Computed values

## Al4PSb3 [R3m, rhombohedral]
DFT-LDA results
energy of formation: -0.25 eV/atom

## SrNbNO2 [P4mm]
r2SCAN meta-GGA results
energy of formation: -2.58 eV/atom

## LuAlO3 [P21/m]
DFT (PBEsol) results
static permittivity: 9.1
experiment: LuAlO3 (hexagonal): static permittivity = 10 (film, accumulation capacitance)

## D022 VPt3, +1.5% strain along the [110] axis, no transverse cell relaxation
SOGGA11 results
net moment: 0.00 μB/atom
experiment: unstrained VPt3 (I4/mmm): saturation moment per atom = 0.025 μB (4.2 K, high-field magnetization to 150 kOe)

## La2CP3 [Imm2, orthorhombic]
DFT (PBEsol) results
remark: without LO-TO splitting
top optical phonon: 689 cm-1

## antimony trioxide [Fdd2, orthorhombic]
HSE06 hybrid DFT results
computed smallest direct gap: 4.374 eV
experiment: Sb2O3 (Pccn): band gap = 3.32 eV (powder, UV-Vis diffuse reflectance)

## lanthanum(III) selenide [Fddd, orthorhombic]
rVV10 results
remark: doubtful: it includes the strain energy of another functional's geometry
energy of formation: -1.92 eV/atom
experiment: La2Se3 (I-43d): formation enthalpy = -933.5 kJ/mol

## Ge3S5Se [Cm, monoclinic]
r²SCAN+rVV10 results
lattice constant a: 13.33 Å
lattice constant b: 3.446 Å
lattice constant c: 8.425 Å
density: 4.136 g/cm³
mean distance to the nearest neighbour: 2.413 Å
β of the conventional cell: 108.5 °